Within DFT (r2SCAN), MoO$_{3}$ (P2$_{1}$2$_{1}$2) is found to have an incompressibility of 44 GPa.
CsPb26Se26Br (Fm-3m) was studied in DFT (r2SCAN), where its incompressibility equals 47 GPa.
InAlP2 (P-4m2) was studied in r2SCAN+rVV10, where its incompressibility equals 81 GPa.
Ge$_{2}$KLiS$_{6}$Y$_{2}$ (P2$_{1}$/m) was studied in r2SCAN+rVV10, where its incompressibility equals 33 GPa.
Within DFT (r2SCAN), ordered BeSe$_{0.75}$S$_{0.25}$ (Pmn2$_{1}$) is found to have an incompressibility of 83 GPa.
Within r2SCAN+rVV10, ScSb3O6(PO4)2 (R-3m) is found to have an incompressibility of 142 GPa.
LaN$_{2}$O$_{3}$Sr$_{2}$V (P2$_{1}$/c) was studied in DFT (r2SCAN), where its incompressibility equals 87 GPa.
Within DFT (r2SCAN), LaO$_{4}$Ta (I4$_{1}$/amd) is found to have an incompressibility of 117 GPa.
BaCrO$_{4}$ (Pnma) was studied in r2SCAN+U, where its incompressibility equals 55 GPa. In experiments on BaCrO4 (Pnma), the bulk modulus is 53.3 GPa (powder, synchrotron X-ray diffraction in a diamond-anvil cell with helium).
Within DFT (r2SCAN), Be$_{3}$Cd$_{4}$O$_{12}$Si$_{3}$Te (P$\bar{4}$3n) is found to have an incompressibility of 121 GPa.
Within DFT (r2SCAN), LaRh$_{2}$Si$_{2}$ (I4/mmm) is found to have an incompressibility of 131 GPa.
Ge$_{2}$La$_{3}$Si (Cmcm) was studied in DFT (r2SCAN), where its incompressibility equals 65 GPa.